Compound & Space group & System & observed & Functional & Remark & Result \\
\hline
Sr2LuSbO6 & C2/m & - & - & HSE & - & energy at which optical absorption first reaches 10 per micrometre 6.245 eV; reflectance R at λ = 589 nm 9.502 %; refractive index at 589 nm 1.891; Im(ñ) at 589 nm 0.000; refractive index at 193 nm 2.434; Im(ñ) at 193 nm 0.249 \\
stannite Cu2ZnGeS4 & - & +3% [001] uniaxial strain & unstrained Cu2ZnGeS4 (I-4): refractive index 2.65 (at 886 nm, variable-angle spectroscopic ellipsometry) & N12 & - & energy at which optical absorption first reaches 10 per micrometre 1.965 eV; reflectance R at λ = 589 nm 26.68 %; refractive index at 589 nm 3.022; Im(ñ) at 589 nm 0.557; refractive index at 193 nm 2.590; Im(ñ) at 193 nm 1.659 \\
ordered PbS0.2Te0.8 & R-3m & - & - & mTASK & - & energy at which optical absorption first reaches 10 per micrometre 2.147 eV; reflectance R at λ = 589 nm 47.28 %; refractive index at 589 nm 5.376; Im(ñ) at 589 nm 0.367; refractive index at 193 nm 0.630; Im(ñ) at 193 nm 1.416 \\
Na2TeF6 & P-31m & P-31m ordered phase, 33% dissimilar pairs & - & DSH & doubtful: the k-mesh, or the interpolation on it, may be too coarse & energy at which optical absorption first reaches 10 per micrometre 5.910 eV; reflectance R at λ = 589 nm 6.383 %; refractive index at 589 nm 1.676; refractive index at 193 nm 1.998; Im(ñ) at 193 nm 1.317 \\